DFT results

Task: estimate the rVV10 result for BiSeBr (space group P21/m).
Answer: softest optical mode frequency at q = 0 (negative if unstable) 37.30 cm^-1

Q: What does PET-OMat-S (machine-learned potential) give for Mn2PtSn (space group F-43m) (remark: not the ground state)?
A: The formation enthalpy is -0.09 eV/atom.

Task: estimate the MS-PBEl result for hexagonal ZnS (+1.2% axial strain in the [11-20] direction).
Answer: average volume per atom 20.1 Å³ per atom
Experiment gives unstrained ZnS (P63mc) a volume of 19.81 Å³/atom (diffraction).

Q: What does SCAN+rVV10 give for InGaAlP3 (space group P3m1, trigonal)?
A: The formation enthalpy is -0.47 eV/atom.

Task: estimate the PBEsol result for Nb2Cu (space group Fmmm) (remark: without LO-TO splitting).
Answer: highest-frequency Γ mode without LO–TO splitting 216 cm^-1

Task: estimate the rVV10+SOC result for Zr3S2Se4 (space group P-3m1, trigonal) (-1% (0001) biaxial strain).
Answer: average volume per atom 24.7 Å³ per atom

Task: estimate the PBEsol result for ordered BaS0.2Se0.8 (space group Immm, orthorhombic).
Answer: average volume per atom 34.4 Å³ per atom

Q: What does LDA give for In5GaAs6 (space group P31m, trigonal) (constrained to the In5GaP6 lattice) (remark: doubtful: the gap is so narrow that the bands may be crossed or inverted)?
A: The calculated Eg^dir is 0.108 eV.